rhombohedral thallium gallium fluoride (TlGaF6) (#148) was studied in r2SCAN+rVV10, where its crystal density equals 6.29 g/cc, its decomposition energy (negative if stable) equals 26 meV per atom and its E_coh equals 3.82 eV per atom.
Within r2SCAN+rVV10, trigonal strontium magnesium cadmium arsenide (Sr7Mg4Cd13As16) (#156) is found to have a mean atomic volume of 24.9 Å³ per atom.
Within r2SCAN+rVV10, tetragonal strontium lead sulfide (SrPbS2) (#123) is found to have a modulus of rigidity of 32 GPa and a tensile modulus of 81 GPa.
triclinic barium mercury molybdenum oxide (Ba23HgMo8O48) (#2) was studied in r2SCANh, where its computed energy band gap equals 2.93 eV.
Within r2SCAN+D4, triclinic Nb3Te2Br4 (#2) is found to have a mean atomic volume of 26.5 Å³ per atom.
Within HSE06+D3, Mn16O48AtCl15 (Pm) is found to have a crystal density of 2.78 g/cc.
The (101) surface of Lu2Si3O3N4 (P-421m) was studied in DFT (r2SCAN), where its surface energy σ equals 1.68 J m-2.
orthorhombic Mo3Sb2O12 (#60) was studied in hybrid DFT (HSE06), where its computed smallest direct band-gap energy Eg,dir equals 3.88 eV.
Within DFT (r2SCAN), BiSiAsO5 (P-1) is found to have a B0 of 16 GPa.
Ni2IrGe3 (Cmmm) was studied in DFT (r2SCAN), where its crystal density equals 9.86 g/cc, its E_coh equals 4.88 eV per atom and its DOS(EF) equals 0.406 per eV per atom.
The (021) surface plane of orthorhombic nickel platinum nitride (Ni2PtN) (#63) (treated as non-magnetic) was studied in DFT-PBEsol, where its work function equals 5.06 eV.
ScCu24Al7 (Fm-3m) was studied in DFT (r2SCAN), where its formation enthalpy equals -0.17 eV per atom.
The (111) surface plane of cubic iridium molybdenum oxide (Ir2Mo3O12) (#198) (on: cation) was studied in r2SCAN+U, where its adsorption energy of H2O at a cation site equals -1.83 eV, its adsorption energy of NH3 at a cation site equals -2.51 eV and its relative energy of adsorption ΔEad(H2O) − ΔEad(NH3) at a surface metal or metalloid ion equals 0.68 eV.
Neutral V_Mg in tetragonal magnesium thallium arsenide (MgTlAs) (#129) was studied in DFT (r2SCAN), where its change in net spin moment caused by a single vacancy equals 0.00 Bohr magnetons.
The (010) surface plane of monoclinic potassium cadmium telluride (K2Cd3Te4) (#15) was studied in r2SCAN+rVV10, where its surface energy σ equals 0.32 J m-2.
Within hybrid DFT (HSE06), orthorhombic potassium sulfide (K2S2) (#64) is found to have a computed smallest direct band-gap energy Eg,dir of 3.27 eV.
Within DFT (r2SCAN), orthorhombic ZrIn intermetallic (#63) is found to have a mean atomic volume of 22.6 Å³ per atom.
Within DFT (r2SCAN), tetragonal magnesium platinum germanide (Mg3Pt5Ge) (#129) is found to have a crystal density of 13.07 g/cc, an E_coh of 4.89 eV per atom and a DOS(EF) of 0.227 per eV per atom.
As measured, MnCoNiGe (alloy, Fm-3m) has a saturation moment per atom of 1.025 μB (5 K, magnetisation isotherm to 50 kOe). cubic manganese cobalt nickel germanide (MnCoNiGe) (#216) was studied in DFT (r2SCAN), where its net magnetization equals 1.49 Bohr magnetons per atom.
Within r2SCAN+rVV10, BiGaF8 (C2/m) is found to have a formation enthalpy of -2.34 eV per atom.
Within HSEsol, monoclinic potassium lead copper iodide (K5Pb3CuI12) (#6) is found to have a crystal density of 3.96 g/cc and a decomposition energy (negative if stable) of 23 meV per atom.
orthorhombic Sr3Rh4 intermetallic (#71) was studied in DFT-PBEsol (remark: the magnetic order is undecided), where its net magnetization equals 0.00 Bohr magnetons per atom.
tetragonal rubidium zirconium nitride (RbZr2N3) (#139) was studied in DFT (r2SCAN), where its net magnetization equals 0.00 Bohr magnetons per atom.
trigonal magnesium nickel tantalum oxide (Mg2Ni2Ta2O9) (#165) (gap: HSE06, wavelength: 589, thickness: 500) was studied in an independent-particle absorption spectrum (r2SCAN+U, shifted to HSE06's gap), where its computed absorption onset relative to the band gap equals 0.01 eV, its real part of the complex refractive index at 589 nm equals 2.05 and its birefringence (λ = 589 nm) equals 0.054.